Calculations on SiGe (space group P-6m2) (-1.5% biaxial strain in the (10-10) plane) with MACE-MPA-0 (machine-learned potential) yield a strain-induced change in total energy of 5.283 meV atom⁻¹ and a direction-averaged in-plane stress σ<sub>ip</sub> (positive for tension) of -2.631 GPa.
Calculations on demicheleite-(Cl) (BiSCl) (space group Pnma) with PBE+D3(BJ) yield a maximum first-shell S–neighbour separation r<sub>max</sub> of 2.715 Å.
Calculations on Ru<sub>5</sub>Pt<sub>3</sub> intermetallic (space group #187) (biaxial ε<sub>∥</sub> = +0.8%, (0001) plane) with optB88-vdW yield an electronic DOS in a window of about ±0.2 eV centered on the Fermi energy of 1.148 states/eV per atom.
Calculations on CuPt-type In<sub>0.5</sub>Ga<sub>0.5</sub>As with SevenNet-0+D3(BJ) (machine-learned potential) yield a Voigt–Reuss–Hill shear modulus of 18.57 GPa, an E<sub>VRH</sub> of 50.10 GPa, an elastic constant C<sub>11</sub> of 83.38 GPa, an elastic constant C<sub>12</sub> of 42.57 GPa, an elastic constant C<sub>13</sub> of 38.91 GPa and an elastic constant C<sub>33</sub> of 90.44 GPa.
Calculations on BAlPSb (space group #156) with optB86b-vdW yield a hole effective mass (harmonic mean over directions) of 0.267 m_e.
With r2SCAN, we obtain for ordered Ta<sub>0.5</sub>Nb<sub>0.5</sub>C (space group #187) an electronic DOS in a window of about ±0.2 eV centered on the Fermi energy of 0.353 states/eV per atom and a mean Fermi speed of 4.707 10⁵ m/s.
With MACE-MPA-0 (machine-learned potential), we obtain for LiAlGe (space group F-43m) a polycrystalline longitudinal sound velocity of 5.548 km/s, a transverse acoustic velocity v<sub>T</sub> in polycrystalline form of 3.164 km/s and a Debye temperature Θ<sub>D</sub> from the average sound velocity of 399.9 K.
Calculations on BaSr<sub>2</sub>MgSn<sub>2</sub>O<sub>8</sub> (space group #164) with r2SCAN yield an electron effective mass m* of 0.40 m_e.
Calculations on SbB<sub>3</sub>N<sub>4</sub> (space group #44) (P = 3 GPa) with LDA yield an electronic DOS in a window of about ±0.2 eV centered on the Fermi energy of 0.214 states/eV per atom.
With PBE, we obtain for CoCu intermetallic (space group #187) a crystal density of 8.864 g/cc, a ⟨d<sub>NN</sub>⟩ of 2.492 Å, a cell parameter a of 2.492 Å, a c-axis length of 4.266 Å and a ⟨d⟩ from the Cu site to its 12 NNs of 2.532 Å.
Calculations on ordered Ge<sub>0.5</sub>Si<sub>0.5</sub>O<sub>2</sub> (space group #5) (-1.5% axial strain in the [100] direction) with PBE yield a cell volume per atom of 15.8 Å3/atom.
With r2SCAN+rVV10, we obtain for h-BN (space group P63/mmc) (+2.4% biaxial strain in the (0001) plane) a strain-induced change in total energy of 33.11 meV atom⁻¹ and a direction-averaged in-plane stress σ<sub>ip</sub> (positive for tension) of 24.09 GPa.
With PBEsol, we obtain for iron cobalt palladium boride (Fe<sub>2</sub>CoPdB<sub>4</sub>) (space group #6) a magnetization M of 0.14 Bohr magnetons per atom.
Calculations on ordered CdS<sub>0.5</sub>Te<sub>0.5</sub> (space group #123) with PBE yield a cell volume per atom of 24.8 Å3/atom.
With SevenNet-0 (machine-learned potential), we obtain for tantalum niobium oxide (TaNbO<sub>5</sub>) (space group #26) (-1.5% axial strain in the [100] direction) a strain-induced change in total energy of 2.441 meV atom⁻¹ and an axial stress under uniaxial loading (tensile positive) of -3.907 GPa.
With PBEsol, we obtain for AgAlTe2 (space group P-3m1) a cell volume per atom of 24.5 Å3/atom. Experiment gives AgAlTe2 (I-42d) a volume of 29.31 Å³/atom (diffraction).
With MACE-MPA-0+D3(BJ) (machine-learned potential), we obtain for In<sub>3</sub>GaSe<sub>3</sub>S (space group #156) (biaxial ε<sub>∥</sub> = -2%, (0001) plane) a cell volume per atom of 27.3 Å3/atom.
With r2SCAN, we obtain for chromium iron aluminum oxide (Cr<sub>5</sub>Fe<sub>6</sub>AlO<sub>16</sub>) (space group #8) a highest spin magnetic moment among all atomic sites of 4.020 μ_B.
With r2SCAN, we obtain for rutile TiO2 (space group P42/mnm) (remark: doubtful: it includes the strain energy of another functional's geometry) an E − E(Pnma) of -57.21 meV atom⁻¹.
With EAM (force field), we obtain for PtFe (space group C2/m) a cell volume per atom of 12.7 Å3/atom. When PtFe (P4/mmm) is measured, the volume is 13.80 Å³/atom (diffraction).
Calculations on LiInOTe (space group #25) (biaxial ε<sub>∥</sub> = -2.25%, (001) plane) with LDA yield an electronic DOS in a window of about ±0.2 eV centered on the Fermi energy of 0.285 states/eV per atom and a mean Fermi speed of 4.710 10⁵ m/s.
Calculations on ScVAs2Br2 (space group Pm) (+0.5% uniaxial strain along [010]) with PBE+D3(BJ) yield a cell volume per atom of 22.8 Å3/atom.
With PET-OMAD-S (machine-learned potential), we obtain for TaSi<sub>4</sub>C<sub>5</sub> (space group #160) a B<sub>0</sub> of 209 GPa.
With r2SCAN+D3(BJ), we obtain for ZnCdGaIn<sub>3</sub>O<sub>8</sub> (space group #160) a lowest zone-centre optic mode frequency (negative when imaginary) of 84.49 cm-1.